Computed values

| crystal | symmetry | system | theory | volume per atom [Å³/atom] | observed |
|---|---|---|---|---|---|
| Al₂PAs | P3m1 | uniaxial strain ∥ [0001]: +1% | RPBE | 22.7 | - |
| orthorhombic tridymite (SiO₂) | C222₁ | uniaxial strain ∥ [001]: -2% | Tersoff (force field) | 15.5 | unstrained SiO2 (C2221): volume = 15.08 Å³/atom (diffraction) |